DFT results

formula & symmetry & case & method & remark & result & measured \\
\hline
ScSbTe$_{3}$ & Pnma, orthorhombic & (010) face, film thickness 6.3 Å & BEEF-vdW & doubtful: it includes the strain energy of another functional's geometry & surface energy σ 0.49 J m-2 & - \\
Y$_{2}$Co$_{3}$Ge & P6$_{3}$/mmc, hexagonal & neutral missing Y atom, pure-element reservoirs, 36-atom supercell & MACE-MPA-0 (machine-learned potential) & - & energy of formation 1.01 eV & - \\
chalcopyrite ZnGeAs$_{2}$ & - & In dopant on a Ge site, 1 of 10 replaced & GGA-PBEsol & doubtful & substitution energy 0.16 eV & - \\
Th$_{2}$N$_{2}$Se & P$\bar{3}$m1, trigonal & S dopant on a Se site, 1 of 6 replaced & r²SCAN & - & cell parameter a 4.037 Å; lattice constant c 7.155 Å; mean dopant–neighbour distance over the 12 closest atoms 3.326 Å; per-atom volume change ΔV/V$_{0}$ -0.707 % & - \\
PtTa$_{2}$Se$_{6}$ & C2/m, monoclinic & two-dimensional crystal, 1-layer-thick film & rVV10 & doubtful & electron work function 5.15 eV & - \\
ordered Sr$_{0.5}$Ca$_{0.5}$ZnSn & P3m1, trigonal & (11$\bar{2}$0) face, film thickness 4.7 Å & HSE & doubtful: it includes the strain energy of another functional's geometry & surface energy σ 0.82 J m-2 & - \\
Ti$_{2}$NbSn & Cmcm, orthorhombic & (110) face, film thickness 10.4 Å & r²SCAN & - & DOS within ~0.2 eV of E$_{F}$ 0.937 states/eV per atom & - \\
Ba$_{2}$Pd$_{6}$CuP & R$\bar{3}$m, rhombohedral & (10$\bar{1}$0) face, film thickness 7.8 Å & HSE & - & DOS within ~0.2 eV of E$_{F}$ 0.340 states/eV per atom & - \\
ScHfTi2Sb2 & I4mm & - & LDA & - & DOS within ~0.4 eV of E$_{F}$ 0.876 states/eV per atom & - \\
SrCoN$_{2}$ & Cmce, orthorhombic & - & PET-OMat-S (machine-learned potential) & - & Θ$_{D}$ (elastic) 307.0 K & - \\
ZrTaW$_{2}$C$_{4}$ & P2$_{1}$/m, monoclinic & - & PET-OMAD-S (machine-learned potential) & - & lowest zone-center optical phonon frequency (negative if imaginary) 85.30 cm^-1 & - \\
Ag3Al4 & R-3m & (11-20) surface, 7.4 Å film & TASK & - & electron work function 4.05 eV & - \\
BeZn$_{4}$Se$_{3}$Te$_{2}$ & Imm2, orthorhombic & - & LDA & - & hole conductivity effective mass (directional harmonic mean) 0.219 m_e & - \\
IrCo6Ni5 & Cmmm & - & HSE12s & doubtful: the cells may be in different spin or electronic states, so their differences needn't come from the stated change & DOS within ~0.4 eV of E$_{F}$ 0.347 states/eV per atom; spin polarisation near the Fermi level -42.91 %; largest local magnetic moment (spin contribution) 2.372 Bohr magnetons & - \\
PtNiCu$_{2}$ & I4/mmm, tetragonal & Mn dopant on a Ni site, 1 of 8 replaced & r²SCAN & doubtful & cell parameter a 3.675 Å; lattice constant c 7.331 Å; mean dopant–neighbour distance over the 12 closest atoms 2.621 Å; per-atom volume change ΔV/V$_{0}$ 1.148 % & - \\
L10 NiPt & - & Cu dopant on a Ni site, 1 of 16 replaced & GGA-PBEsol & - & DOS within ~0.4 eV of E$_{F}$ 1.483 states/eV per atom; spin polarisation near the Fermi level -31.26 %; total spin magnetic moment of the cell 14.85 Bohr magnetons; largest local magnetic moment (spin contribution) 0.740 Bohr magnetons & - \\
In$_{2}$S$_{3}$ & Cmc2$_{1}$, orthorhombic & - & HSEsol & - & computed band gap E$_{g}$ 2.23 eV & In2S3 (beta, tetragonal, I41/amd): band gap 2.0 eV (single crystal, optical absorption) \\
LaPt3Al2 & Cmcm & (110) surface, 19.0 Å film & r²SCAN & - & DOS within ~0.2 eV of E$_{F}$ 0.462 states/eV per atom & - \\
Mg2HgZnSe4 & I-42m & (100) surface, 8.9 Å film & N12 & doubtful: it includes the strain energy of another functional's geometry & surface energy σ 0.64 J m-2 & - \\
Ti$_{4}$Ru$_{5}$Al & P4/mmm, tetragonal & (101) face, film thickness 8.9 Å & vdW-DF3-opt1 & - & electron work function 3.86 eV & - \\
CaAs$_{2}$ & Pnma, orthorhombic & (010) face, film thickness 3.8 Å & HSE & - & CBM depth below vacuum 3.92 eV & - \\
Ta$_{5}$WRu$_{6}$ & Immm, orthorhombic & - & PET-OMat-S (machine-learned potential) & - & formation energy per atom -0.31 eV/atom & - \\
CoNi$_{2}$Cu & P4/mmm, tetragonal & (110) face, film thickness 7.0 Å & HSE & doubtful: it includes the strain energy of another functional's geometry & surface energy σ 1.46 J m-2 & - \\
Y$_{2}$Pd$_{4}$CuGa$_{3}$ & C222, orthorhombic & - & HSEsol & - & DOS within ~0.4 eV of E$_{F}$ 0.389 states/eV per atom & - \\